DFT results

r2SCAN+D3(BJ) gives AlIn3Se8 [Cm] a calculated band gap of 0.7 eV. r²SCAN predicts that rhombohedral SnPb₃O₆ [No. 148] (-1% uniaxial strain along [11-20]) has a calculated band gap of 1.2 eV. HSE gives B-V2O5 [C2/c] a calculated band gap of 2.8 eV. In experiments on V2O5 (orthorhombic layered (Pmmn)), the optical gap is 2.38 eV (optical reflectance). HSE gives Zr2TiAu [P4/mmm] (+1.6% biaxial strain in the (100) plane) a calculated band gap of 0.0 eV. HISS predicts that orthorhombic TaMo₂TiSi₄ [No. 25] (+3% uniaxial strain along [010], other dimensions held) has a calculated band gap of 0.0 eV. r2SCAN+rVV10 predicts that Pb3CdSSe3 [Imm2] (-0.5% biaxial strain in the (001) plane) has a calculated band gap of 1.0 eV. evGW0@PBEsol gives tetragonal NbGaO₄ [No. 82] (-1% uniaxial strain along [110]) a calculated band gap of 7.3 eV. HSE12s gives rhombohedral Al₆InN₇ [No. 160] (-0.5% uniaxial strain along [0001]) a calculated band gap of 2.7 eV. HSE predicts that Ca6Se3O2 [C2/m] (-1% biaxial strain in the (001) plane) has a calculated band gap of 0.6 eV. DD-r2SCANH gives BaSr2CaTe4 [P2/m] a calculated band gap of 2.9 eV. r2SCAN+rVV10 predicts that orthorhombic SnPb₃S₄ [No. 38] (+1.6% biaxial strain in the (001) plane, other dimensions held) has a calculated band gap of 1.3 eV. HSE gives PtPd2Ga [Fmmm] a calculated band gap of 0.0 eV.